## monoclinic Al5PAs2Sb2 (space group Cm, monoclinic), +2.4% uniaxial strain along [001]
r²SCAN results
calculated minimum vertical band gap: 1.348 eV

## WZ indium arsenide, -2.4% biaxial strain in the (11-20) plane
SevenNet-l3i5 (machine-learned potential) results
frequency of the lowest Γ-point optical mode (negative values denote imaginary frequencies): 47.11 cm-1

## trigonal MgNi2O3 (space group P-3m1, trigonal), -2% biaxial strain in the (0001) plane
PBEsol results
average volume per atom: 8.9 Å3/atom

## monoclinic AgInCl4 (space group C2/m, monoclinic), -1.5% biaxial strain in the (100) plane
LDA (VWN) results
calculated minimum vertical band gap: 1.684 eV

## Mg3ZnO4 (space group Pm-3m), -4.5% uniaxial strain along [111]
PBE results
a-axis length: 4.238 angstrom
density: 4.423 g cm⁻³
average nearest-neighbor distance ⟨dNN⟩: 2.119 angstrom
minimum first-shell coordination distance d_min of Mg: 2.119 angstrom
longest Mg bond length in the first coordination shell: 2.119 angstrom
strain averaged over the two transverse directions: 0.970 %

## hexagonal VSeTe (space group P-6m2, hexagonal), P-6m2 order with 30% unlike pairs
LDA results
calculated VBM–CBM gap: 0.00 eV

## trigonal Ti2TaCu3 (space group P3m1, trigonal)
LDA results
calculated VBM–CBM gap: 0.00 eV

## rhombohedral ZnGeTi2O6 (space group R3, rhombohedral), -1% biaxial strain in the (0001) plane
PET-MAD-S 1.6 (machine-learned potential) results
strain energy Es: 1.620 meV/atom
mean in-plane stress σ∥ (positive = tensile): -2.368 GPa

## NbSiC2 (space group P63mc), at 10 GPa
r²SCAN results
density of states within about 0.2 eV of the Fermi energy: 0.373 states/eV per atom

## tetragonal NiCuAl2 (space group P4/mmm, tetragonal), +3% uniaxial strain along [001], other dimensions held
PBEsol results
remark: without LO-TO splitting
highest optical phonon frequency at Γ: 328 cm-1

## Sc2GeSiO7 (space group Cm)
PBEsol results
density: 3.824 g cm⁻³
average nearest-neighbor distance ⟨dNN⟩: 1.753 angstrom
lattice constant b: 8.612 angstrom
lattice constant c: 4.823 angstrom
β (conventional cell): 102.4 deg
mean distance between the scandium site and the 6 closest atoms: 2.120 angstrom

## hexagonal Na3P (space group P63/mmc)
PET-OMat-S (machine-learned potential) results
average volume per atom: 23.6 Å3/atom
observed: volume 23.32 Å³/atom (165 K, diffraction)

## orthorhombic In2AlN3 (space group Imm2, orthorhombic)
PBEsol results
a-axis length: 3.359 angstrom
lattice constant b: 10.16 angstrom
lattice constant c: 4.787 angstrom
density: 6.072 g cm⁻³
average nearest-neighbor distance ⟨dNN⟩: 1.981 angstrom
minimum first-shell coordination distance d_min of Al: 1.886 angstrom

## cubic LiAlH4 (lithium aluminium hydride) (space group P-43m, cubic), +1.5% biaxial strain in the (110) plane
PBEsol results
calculated minimum vertical band gap: 5.048 eV

## trigonal Zn6Se5Te (space group P3m1, trigonal)
PBE results
electron band mass: 0.08 m_0

## rhombohedral PbLa2SnO6 (space group R3, rhombohedral)
PBE results
remark: doubtful
mh* (harmonic average over directions): 2.474 m_0

## AuCu6 (space group R-3m)
PBEsol results
a-axis length: 2.631 angstrom
lattice constant c: 43.36 angstrom
density: 11.08 g cm⁻³
average nearest-neighbor distance ⟨dNN⟩: 2.513 angstrom
minimum first-shell coordination distance d_min of Au: 2.631 angstrom
longest Au bond length in the first coordination shell: 2.733 angstrom

## tetragonal In2AsP (space group P-4m2, tetragonal), -2.4% biaxial strain in the (001) plane
PBEsol results
a-axis length: 4.128 angstrom
lattice constant c: 6.135 angstrom
density: 5.329 g cm⁻³
average nearest-neighbor distance ⟨dNN⟩: 2.557 angstrom
minimum first-shell coordination distance d_min of In: 2.542 angstrom
longest In bond length in the first coordination shell: 2.601 angstrom

## trigonal CrMoN2 (space group P-3m1, trigonal), +0.5% biaxial strain in the (10-10) plane
MACE-MPA-0 (machine-learned potential) results
average volume per atom: 9.3 Å3/atom

## TiCo2Pd (space group P4mm)
PBE results
density: 8.495 g cm⁻³
average nearest-neighbor distance ⟨dNN⟩: 2.531 angstrom
a-axis length: 2.764 angstrom
lattice constant c: 6.963 angstrom
mean distance between the titanium site and the 13 closest atoms: 2.750 angstrom

## orthorhombic BaSrTi2O6 (BST50) (space group Amm2, orthorhombic), +1.5% biaxial strain in the (001) plane
PET-MAD-S 1.6 (machine-learned potential) results
strain energy Es: 5.112 meV/atom
mean in-plane stress σ∥ (positive = tensile): 4.313 GPa

## cubic silver(I) oxide
r²SCAN results
remark: doubtful: the gap is so narrow that the bands may be inverted
mh* (harmonic average over directions): 0.530 m_0

## orthorhombic MgCd2STe2 (space group Imm2, orthorhombic), +3% biaxial strain in the (100) plane
PET-OMat-S (machine-learned potential) results
strain energy Es: 11.11 meV/atom
mean in-plane stress σ∥ (positive = tensile): 1.859 GPa

## Hf2ZrTi2N5 (space group R3m)
LDA results
E_form: -2.10 eV per atom

## Pb4SSe3 (space group P4/mmm)
r²SCAN results
frequency of the lowest Γ-point optical mode (negative values denote imaginary frequencies): -48.24 cm-1

## orthorhombic TiNb (space group Cmmm, orthorhombic)
LDA results
frequency of the lowest Γ-point optical mode (negative values denote imaginary frequencies): 83.97 cm-1

## monoclinic ScAlB2N4 (space group Pm, monoclinic), on the lattice of GaAlB2N4
PBE0 results
calculated VBM–CBM gap: 4.65 eV

## La2LuScO6 (space group Pm)
MACE-MPA-0 (machine-learned potential) results
average volume per atom: 16.6 Å3/atom

## half-Heusler NdPdBi
SevenNet-l3i5 (machine-learned potential) results
remark: not the ground state
average volume per atom: 27.0 Å3/atom

## monoclinic SnSi4C2Ge3 (space group Cm, monoclinic)
GFN1-xTB (tight binding) results
average volume per atom: 18.2 Å3/atom

## tetragonal HfZrO4 (HZO) (space group P-4m2, tetragonal), -3% uniaxial strain along [001]
HSE06@PBE results
calculated VBM–CBM gap: 5.97 eV

## tetragonal NaLi2CuTiSe4 (space group P-42m, tetragonal), -2% biaxial strain in the (001) plane
PBE results
remark: doubtful
mh* (harmonic average over directions): 1.506 m_0